Simulation summary

| Compound | Symmetry | Case | Theory | Average volume per atom [Å3/atom] | expt. |
|---|---|---|---|---|---|
| Cs$_6$OCl$_4$ | R-3c | +2% biaxial strain in the (0001) plane | MACE-MPA-0 (machine-learned potential) | 42.0 | unstrained Cs6OCl4 (R-3c): volume = 38.18 Å³/atom (diffraction) |